## Cd3Al [P-6m2, no. 187]
PET-OMat-S (machine-learned potential) results
lowest optical-branch frequency at the BZ center (negative for an imaginary mode): 17.15 cm-1

## Co3O4 [Fd-3m, no. 227], (111)-plane biaxial strain: +0.8%
PET-OMat-S (machine-learned potential) results
V/N: 9.7 Å³ per atom
lab value: unstrained Co3O4 (Fd-3m): volume = 9.43 Å³/atom (301 K, diffraction)

## PtAgCuTa [Pmmm, no. 47]
WC results
formation enthalpy: 0.02 eV per atom

## AlAs [P63mc, no. 186], lattice fixed to that of AlP
r2SCAN+D3(BJ) results
remark: without LO-TO splitting
highest optical phonon frequency at Γ: 420 cm-1
lab value: unstrained AlAs (zinc blende, F-43m): highest zone-centre phonon = 363 cm⁻¹ (Raman)

## GeBi2Sb2S7 [P-3m1]
LDA results
V/N: 22.8 Å³ per atom

## ordered Mg0.5Zn0.5Se [R3m, no. 160], at 1.5 GPa
PBEsol results
a-axis length: 4.048 angstrom
unit-cell parameter c: 19.97 angstrom
density ρ: 4.352 g/cm3
⟨dNN⟩: 2.454 angstrom
distance from selenium to the closest atom in its first coordination shell: 2.423 angstrom
longest Se–X distance (X = first-shell neighbor): 2.553 angstrom

## ordered Ge0.5Si0.5O2 [Cmmm, no. 65]
r2SCAN results
lowest optical-branch frequency at the BZ center (negative for an imaginary mode): 194.9 cm-1
one-third of the trace of the high-frequency dielectric tensor: 3.608

## Al3GaSb4 [P-43m], -2% biaxial strain in the (001) plane
PBEsol results
V/N: 28.4 Å³ per atom

## high-temperature clinoenstatite (MgSiO3)
PBE results
reciprocal of the direction-averaged inverse hole effective mass: 3.528 mₑ

## BaSrTi2O6 [Fm-3m], +3.38% shear strain between [001] and [110]
rigid-ion Morse (force field) results
E(ε) − E(0): 5.704 meV atom⁻¹
shear component of the stress tensor: 4.340 GPa

## YMn2O4 [C2/c]
PBE results
remark: not the ground state
distance from yttrium to the closest atom in its first coordination shell: 2.234 angstrom
longest Y–X distance (X = first-shell neighbor): 2.281 angstrom

## rock-salt BaSe [Fm-3m]
HSE06@PBE results
calculated band-gap energy: 2.69 eV
lab value: band gap = 3.6 eV

## beta-Sn3N4 [P63/m, no. 176], +2% uniaxial deformation along [0001]
PBE0 results
calculated band-gap energy: 2.05 eV
lab value: unstrained Sn3N4 (γ, spinel, Fd-3m): band gap = 1.6 eV (direct, approximate)

## Mn2NiCdSb2 [R3m, no. 160]
MACE-MPA-0 (machine-learned potential) results
GH: 14.57 GPa
polycrystalline Young's modulus (Hill): 39.21 GPa
elastic modulus C11: 80.56 GPa
elastic modulus C12: 37.40 GPa
elastic modulus C13: 29.34 GPa
elastic modulus C33: 46.35 GPa

## Al2Se2Te [R-3m, no. 166]
vdW-DF results
mean density of states in a window of roughly ±0.2 eV centred on EF: 0.186 states/eV per atom

## Ag2I3 [R-3c, no. 167], at 3 GPa
r2SCAN results
mean density of states in a window of roughly ±0.2 eV centred on EF: 0.951 states/eV per atom